Simulation summary

We ran r²SCAN on Sr2Sc2Se5 (P-1) and found that its theoretical band-gap energy is 1.51 eV. We ran HSE06 on BaPbZr2O6 (Pmc21) and found that its theoretical band-gap energy is 4.97 eV. When MnSnS2 (Pmn21) is calculated with r²SCAN+rVV10, the theoretical band-gap energy is 1.52 eV. When Ba9B60O20 (C2) is calculated with r²SCAN, the theoretical band-gap energy is 0.10 eV. We ran HSE06 on CdCo3S4 (P3m1) and found that its theoretical band-gap energy is 2.33 eV. We ran HSE06 on rhombohedral perovskite LaAlO3 and found that its theoretical band-gap energy is 5.32 eV. In experiments on it, the band gap is 5.6 eV (single crystal, optical measurement). We ran r²SCAN on Ru15O32 (Fmmm) and found that its theoretical band-gap energy is 0.00 eV. We ran r²SCAN on FrPtTlSb2 (Cmcm) and found that its theoretical band-gap energy is 0.84 eV. We ran r²SCAN+rVV10 on Zn3HfPN5 (P21/c) and found that its theoretical band-gap energy is 1.01 eV. When Zr2S5 (P21/m) is calculated with r²SCAN+rVV10, the theoretical band-gap energy is 1.19 eV. We ran HSE06 on fluorite-type PbO2 and found that its theoretical band-gap energy is 0.00 eV. When PbO2 (β, P42/mnm) is measured, the optical gap is 1.7 eV. We ran r²SCAN+rVV10 on ZnPtS2 (P-4m2) and found that its theoretical band-gap energy is 0.85 eV.